Simulation summary

When CoPtGeSi [P21] (+2.4% uniaxial strain along [100], other dimensions held) is calculated with PBE, the calculated band-gap energy is 0.00 eV.
We ran PET-MAD-S 1.6 (machine-learned potential) on AgCNS [P63mc] and found that its volume per atom is 23.0 Å³ per atom. In the lab, AgCNS (C2/c) shows a volume of 17.71 Å³/atom (diffraction).
When orthorhombic Co3 Pd1 [Imm2] (NSP calculation) is calculated with LDA (VWN) (remark: doubtful: it includes the strain energy of another functional's geometry), the energy relative to the ferromagnetically initialized state is 239.2 meV per Co atom.
When trigonal B3 C3 Nb5 W1 [P3m1] (under an applied pressure of 7.5 GPa) is calculated with r²SCAN, the calculated band-gap energy is 0.00 eV.
When tetragonal Ge1 Hf1 O8 Si1 Ti1 [I$\bar{4}$m2] (under an applied pressure of 20 GPa) is calculated with PBEsol, the volume per atom is 9.9 Å³ per atom.
We ran PBE on tetragonal Ca1 Mn1 Si1 [P4/nmm] (uniaxial [001] strain of -0.75%) and found that its length of lattice vector a is 3.946 Å, its unit cell dimension c is 7.682 Å, its density is 3.418 g/cm3, its mean nearest-neighbour (NN) spacing is 2.603 Å, its shortest bond length from Mn to its first coordination sphere is 2.397 Å and its distance from Mn to its farthest first-shell neighbor is 2.397 Å. Measurements on unstrained Ca1 Mn1 Si1 (P4/nmm) find a = 4.181, c = 7.143 Å (diffraction).
We ran PBEsol on MnFe2Ni3 [P4/mmm] (+1% biaxial strain in the (001) plane) and found that its net spin moment is 1.32 μ_B/atom.
When rhombohedral Cl2 La1 P2 Ta1 [R$\bar{3}$m] (under an applied pressure of 6 GPa) is calculated with PBE, the length of lattice vector a is 4.714 Å, the unit cell dimension c is 19.77 Å, the density is 5.927 g/cm3 and the mean nearest-neighbour (NN) spacing is 2.566 Å.
When rhombohedral Al$_4$C$_3$ (uniaxial [1$\bar{1}$00] strain of +1.2%) is calculated with revPBE+D3(BJ), the calculated band-gap energy is 1.42 eV. Experiment gives unstrained Al4C3 (R-3m) a band gap of 3.0 eV (approximate value).
We ran RPBE on ZnPb4Se4S4 [R3m] and found that its formation energy per atom is -0.15 eV atom⁻¹.
We ran PBEsol on tetragonal Se5 Sn4 Zn1 [I4/mmm] (under an applied pressure of 1.5 GPa) (remark: doubtful) and found that its DOS within ~0.2 eV of E$_F$ is 0.102 states/eV per atom.
When cubic Ru1 Ti1 [Pm$\bar{3}$m] (lattice parameters set to HfRu values) is calculated with LDA+SOC, the DOS within ~0.2 eV of E$_F$ is 0.283 states/eV per atom and the avg. Fermi velocity v$_F$ is 5.913 10⁵ m/s.
When orthorhombic Mn1 Nb1 P1 [Pnma] is calculated with LAK, the net spin moment is 0.81 μ_B/atom.
We ran LDA on InAlBi2 [P-4m2] and found that its volume per atom is 34.1 Å³ per atom.
When rhombohedral Cu1 Ga1 O2 [R3m] (under an applied pressure of 6 GPa) is calculated with PBE, the length of lattice vector a is 3.254 Å, the unit cell dimension c is 15.55 Å, the density is 5.773 g/cm3, the mean nearest-neighbour (NN) spacing is 1.904 Å, the shortest bond length from Ga to its first coordination sphere is 1.847 Å and the distance from Ga to its farthest first-shell neighbor is 1.962 Å. Experimentally, Cu1 Ga1 O2 (R-3m) at ambient pressure has a density of 6.034 g/cm³ (X-ray).
When orthorhombic Br1 Cs1 Ge1 I2 [Pmmm] (uniaxial [100] strain of -2%) is calculated with GLLB-SC, the electron band mass is 0.25 m0.